Computed values

Compound & Space group & Case & Functional & Remark & Result & lab value \\
\hline
HfW2S8 & P-3m1, #164 & - & r2SCAN+D3(BJ) & - & density ρ 4.791 g cm⁻³; average nearest-neighbor distance 2.202 angstrom; a-axis length 7.179 angstrom; unit-cell parameter c 6.232 angstrom; average distance from the S site to the atoms in its nearest-neighbour shell 2.186 angstrom & - \\
K2HgSe2 & C2/m, #12 & - & r2SCAN & - & density ρ 3.889 g cm⁻³; average nearest-neighbor distance 2.793 angstrom; a-axis length 16.80 angstrom; unit-cell edge length b 4.804 angstrom; unit-cell parameter c 4.697 angstrom; average nearest-neighbor distance at the 8-coordinate K site 3.631 angstrom & - \\
Nb5O2 & I4/mmm, #139 & - & rVV10 & - & density ρ 8.117 g cm⁻³; average nearest-neighbor distance 2.383 angstrom; a-axis length 3.202 angstrom; unit-cell parameter c 19.81 angstrom; average nearest-neighbor distance at the 5-coordinate O site 2.309 angstrom & - \\
Mn4FeAl5 & P4/mmm, #123 & - & PBEsol & - & density ρ 5.481 g cm⁻³; average nearest-neighbor distance 2.525 angstrom; a-axis length 2.782 angstrom; unit-cell parameter c 16.07 angstrom; average nearest-neighbor distance at the 8-coordinate Fe site 2.429 angstrom & - \\
CoNi3S4 & P-43m, #215 & - & PBEsol & - & density ρ 4.780 g cm⁻³; average nearest-neighbor distance 2.176 angstrom; a-axis length 5.016 angstrom; average nearest-neighbor distance at the 10-coordinate Co site 2.377 angstrom & - \\
MnGaSbS & R3m, #160 & - & HSE06 & not the ground state & density ρ 4.436 g cm⁻³; average nearest-neighbor distance 2.470 angstrom; a-axis length 4.214 angstrom; unit-cell parameter c 20.34 angstrom; average nearest-neighbor distance at the 4-coordinate Mn site 2.593 angstrom & - \\
TaSi2 & Cmcm, #63 & - & r2SCAN & - & density ρ 8.796 g cm⁻³; average nearest-neighbor distance 2.514 angstrom; a-axis length 3.536 angstrom; unit-cell edge length b 14.23 angstrom; unit-cell parameter c 3.558 angstrom; average nearest-neighbor distance at the 10-coordinate Ta site 2.707 angstrom & TaSi2 (P6222): density = 9.1 g/cm³ (ceramic, 298 K) \\
Sc3PtGaAl2SnGe & Ima2, #46 & - & r2SCAN & - & density ρ 6.432 g cm⁻³; average nearest-neighbor distance 2.677 angstrom; a-axis length 8.231 angstrom; unit-cell edge length b 11.82 angstrom; unit-cell parameter c 6.846 angstrom; average nearest-neighbor distance at the 9-coordinate Pt site 2.669 angstrom & - \\
ZrCu3S4 & P-43m, #215 & - & r2SCAN & - & density ρ 3.991 g cm⁻³; average nearest-neighbor distance 2.397 angstrom; a-axis length 5.547 angstrom; average nearest-neighbor distance at the 4-coordinate Cu site 2.400 angstrom & - \\
ordered Hf0.75Ti0.25P & P-6m2, #187 & P-6m2 configuration, 50% heteroatomic pairs & r2SCAN & - & density ρ 8.484 g cm⁻³; average nearest-neighbor distance 2.548 angstrom; a-axis length 3.625 angstrom; unit-cell parameter c 24.33 angstrom & - \\
Y3Pd2Mg4 & C2/m, #12 & - & r2SCAN & - & density ρ 4.464 g cm⁻³; average nearest-neighbor distance 2.860 angstrom; a-axis length 14.28 angstrom; unit-cell edge length b 3.873 angstrom; unit-cell parameter c 9.754 angstrom; interaxial angle β in the conventional cell 127.3 deg & - \\
NiAu5In2 & Pmm2, #25 & - & r2SCAN & - & density ρ 15.14 g cm⁻³; average nearest-neighbor distance 2.840 angstrom; a-axis length 4.694 angstrom; unit-cell edge length b 5.926 angstrom; unit-cell parameter c 5.020 angstrom; average nearest-neighbor distance at the 12-coordinate Ni site 2.883 angstrom & - \\
Ni4BPb & P4/mmm, #123 & - & r2SCAN & - & density ρ 9.767 g cm⁻³; average nearest-neighbor distance 2.186 angstrom; a-axis length 3.428 angstrom; unit-cell parameter c 6.550 angstrom; average nearest-neighbor distance at the 8-coordinate Pb site 2.705 angstrom & - \\
HgB2C8N8 & P-3m1, #164 & - & rev-vdW-DF2 & - & density ρ 2.272 g cm⁻³; average nearest-neighbor distance 1.269 angstrom; a-axis length 7.842 angstrom; unit-cell parameter c 5.905 angstrom; average nearest-neighbor distance at the 6-coordinate Hg site 2.379 angstrom & a = 7.817, c = 6.017 Å \\
LiAgGeN2 & P-4m2, #115 & - & PBEsol & - & density ρ 6.037 g cm⁻³; average nearest-neighbor distance 2.016 angstrom; a-axis length 3.382 angstrom; unit-cell parameter c 5.181 angstrom; average nearest-neighbor distance at the 4-coordinate Ge site 1.926 angstrom & - \\
AuHg2InS4 & Cm, #8 & - & r2SCAN & - & density ρ 6.884 g cm⁻³; average nearest-neighbor distance 2.471 angstrom; a-axis length 15.37 angstrom; unit-cell edge length b 4.125 angstrom; unit-cell parameter c 7.243 angstrom; interaxial angle β in the conventional cell 117.9 deg & - \\
CoNiAl2 & Pmma, #51 & - & r2SCAN & - & density ρ 6.201 g cm⁻³; average nearest-neighbor distance 2.451 angstrom; a-axis length 4.039 angstrom; unit-cell edge length b 2.814 angstrom; unit-cell parameter c 8.086 angstrom; average nearest-neighbor distance at the 14-coordinate Co site 2.619 angstrom & - \\
Ta2InSe2S2 & Cc, #9 & Cc configuration, 57% heteroatomic pairs & r2SCAN & - & density ρ 6.950 g cm⁻³; average nearest-neighbor distance 2.564 angstrom; a-axis length 6.834 angstrom; unit-cell edge length b 16.50 angstrom; unit-cell parameter c 6.838 angstrom; interaxial angle β in the conventional cell 120.0 deg & - \\
Fr3RbBrCl3 & Amm2 & - & HSE06 & - & density ρ 4.301 g cm⁻³; average nearest-neighbor distance 3.500 angstrom; a-axis length 5.028 angstrom; unit-cell edge length b 14.32 angstrom; unit-cell parameter c 10.09 angstrom; average nearest-neighbor distance at the 6-coordinate Rb site 3.478 angstrom & - \\
AsAl2CNO & R-3m, #166 & - & r2SCAN & - & density ρ 4.157 g cm⁻³; average nearest-neighbor distance 1.966 angstrom; a-axis length 3.228 angstrom; unit-cell parameter c 45.38 angstrom; average nearest-neighbor distance at the 6-coordinate As site 2.285 angstrom & - \\
Pd8Mn & I4/mmm, #139 & - & r2SCAN & - & density ρ 11.22 g cm⁻³; average nearest-neighbor distance 2.741 angstrom; a-axis length 8.299 angstrom; unit-cell parameter c 3.896 angstrom; average nearest-neighbor distance at the 12-coordinate Mn site 2.745 angstrom & - \\
Co4Ni3 & Cm, #8 & - & PBEsol & - & density ρ 9.430 g cm⁻³; average nearest-neighbor distance 2.431 angstrom; a-axis length 7.724 angstrom; unit-cell edge length b 3.470 angstrom; unit-cell parameter c 5.466 angstrom; interaxial angle β in the conventional cell 98.11 deg & - \\
Pt5Ni2Ge4 & P3m1, #156 & - & r2SCAN & - & density ρ 13.46 g cm⁻³; average nearest-neighbor distance 2.457 angstrom; a-axis length 3.961 angstrom; unit-cell parameter c 12.56 angstrom; average distance from the Pt site to the atoms in its nearest-neighbour shell 2.858 angstrom & - \\
Mg2NiAu3Zn10 & Cm, #8 & - & r2SCAN & - & density ρ 9.075 g cm⁻³; average nearest-neighbor distance 2.583 angstrom; a-axis length 10.26 angstrom; unit-cell edge length b 8.470 angstrom; unit-cell parameter c 5.944 angstrom; interaxial angle β in the conventional cell 106.7 deg & - \\